Computed values

compound & space group & case & expt. & theory & remark & result \\
\hline
trigonal MgZn2O3 & P3m1 & under biaxial strain of -0.75% in the (0001) plane & MgZn2O3 (alloy, P63mc): band gap 3.99 eV (film, optical transmission) & PW91 & - & calculated band gap 1.27 eV \\
orthorhombic NiCuGe2 & Pnnm & - & - & GGA-PBEsol & - & volume 14.3 Å³/atom \\
rocksalt titanium mononitride & Fm-3m & - & - & GGA-PBEsol & - & density of states within about 0.2 eV of the Fermi level 0.390 states/eV per atom; mean Fermi velocity 7.523 10⁵ m/s \\
tetragonal ordered CsBr0.5I0.5 & P4/mmm & - & - & DFT-LDA & - & mean electron effective mass 0.29 m_e \\
Na2Re2AsP & P4mm & - & - & PET-OMat-S (machine-learned potential) & without LO-TO splitting & highest zone-center phonon frequency 327 cm-1 \\
Lu2AgTl & Fm-3m & at 4.5 GPa & - & GGA-PBEsol & without LO-TO splitting & highest zone-center phonon frequency 115 cm-1 \\
TiMnCo & Imma & - & - & SevenNet-0 (machine-learned potential) & - & lowest optical phonon at the zone centre (negative if imaginary) 91.22 cm⁻¹ \\
hexagonal WZrS2Te2 & P-6m2 & - & - & r²SCAN & - & density of states within about 0.2 eV of the Fermi level 0.471 states/eV per atom \\